[HSE06@PBE] Zn2GaAl3O8 (space group No. 8): calculated smallest direct gap = 4.064 eV
[WC] cubic BaZrO3 (space group No. 221), initial space group P4mm: calculated smallest direct gap = 3.292 eV; vs expt.: smallest direct gap = 4.89 eV (cubic perovskite, UV-visible transmittance)
[HSE06@PBE] Li2Pt4BiAsO8 (space group No. 99): calculated smallest direct gap = 2.043 eV
[revPBE] cubic LaAlO3 (space group Pm-3m), -2% biaxial strain in the (001) plane: calculated smallest direct gap = 3.424 eV; vs expt.: unstrained LaAlO3 (perovskite, R-3c): band gap = 5.6 eV
[TPSS] Ge3Si3N8 (space group No. 6): calculated smallest direct gap = 3.542 eV
[SCAN] Y2SSe2 (space group No. 187), +2% biaxial (0001) strain at constant perpendicular cell length: calculated smallest direct gap = 1.960 eV
[HSE06] wurtzite InAs (space group P63mc), +0.5% biaxial strain in the (0001) plane: calculated smallest direct gap = 0.494 eV; vs expt.: InAs (wurtzite, P63mc): band gap = 0.48 eV (nanostructure, 10 K, polarized photocurrent spectroscopy)
[HSE06] Sc3Al2GaN6 (space group No. 25): calculated smallest direct gap = 2.075 eV
[PBE0@PBE] delta-H3AlO3, (001) in-plane biaxial strain of +2%: calculated smallest direct gap = 8.092 eV
[PBE+D3] KZn2BO3Cl2 (space group No. 155), (0001) in-plane biaxial strain of -0.8%: calculated smallest direct gap = 4.252 eV
[rev-vdW-DF2] Bi4SeS5, 2D slab: calculated smallest direct gap = 1.267 eV
[HSE06@PBE] Y2C2N4O (space group No. 15): calculated smallest direct gap = 4.978 eV